Benchmark for CaCoSi (P4/nmm)

Lattice constant a
- calculated, r²SCAN: 3.864 Å
- calculated, GGA-PBEsol: 3.865 Å
- lab: 3.977 Å (X-ray diffraction)

Lattice constant c
- calculated, r²SCAN: 7.682 Å
- calculated, GGA-PBEsol: 7.287 Å
- lab: 7.089 Å (X-ray diffraction)